Calculated properties

Within PET-OMat-S (machine-learned potential), WMo2 (P-3m1) (remark: without LO-TO splitting) is found to have a highest-frequency Γ mode without LO–TO splitting of 233 cm^-1.
NiSi2 (Fm-3m) (+2.4% biaxial strain in the (001) plane, other dimensions held) was studied in LDA (remark: without LO-TO splitting), where its highest-frequency Γ mode without LO–TO splitting equals 320 cm^-1.
Within PBEsol, quartz-type BO4P (P3121) (remark: without LO-TO splitting) is found to have a highest-frequency Γ mode without LO–TO splitting of 1260 cm^-1.
ordered Rb0.5K0.5Au (Fm-3m) (at 1 GPa) was studied in optB88-vdW (remark: without LO-TO splitting), where its highest-frequency Γ mode without LO–TO splitting equals 120 cm^-1.
Within Vashishta (force field), alpha-quartz O2Si (P3121) (at 10 GPa) (remark: without LO-TO splitting) is found to have a highest-frequency Γ mode without LO–TO splitting of 720 cm^-1. When O2Si (P3221) at ambient pressure is measured, the highest zone-centre phonon is 1157 cm⁻¹ (1.5 K, infrared reflectivity fit).
hexagonal CK2O3 (-1.5% uniaxial strain along [0001]) was studied in PBE (remark: without LO-TO splitting), where its highest-frequency Γ mode without LO–TO splitting equals 1373 cm^-1.
Within MACE-MPA-0+D3(BJ) (machine-learned potential), AgOSeY (I41md) (remark: without LO-TO splitting) is found to have a highest-frequency Γ mode without LO–TO splitting of 477 cm^-1.
O3SrZr (P4mm) was studied in PBEsol (remark: without LO-TO splitting), where its highest-frequency Γ mode without LO–TO splitting equals 565 cm^-1.
Within PBEsol, beta-CN2Sr (remark: without LO-TO splitting) is found to have a highest-frequency Γ mode without LO–TO splitting of 2045 cm^-1.
Within optB88-vdW, AsBiSeTe2 (R3m) (remark: without LO-TO splitting) is found to have a highest-frequency Γ mode without LO–TO splitting of 184 cm^-1.
Within MACE-MPA-0+D3(BJ) (machine-learned potential), BiClTe (P63mc) (+0.75% uniaxial strain along [0001]) (remark: without LO-TO splitting) is found to have a highest-frequency Γ mode without LO–TO splitting of 213 cm^-1.
Ga6AlN3As4 (R3m) was studied in PET-OMat-S (machine-learned potential) (remark: without LO-TO splitting), where its highest-frequency Γ mode without LO–TO splitting equals 591 cm^-1.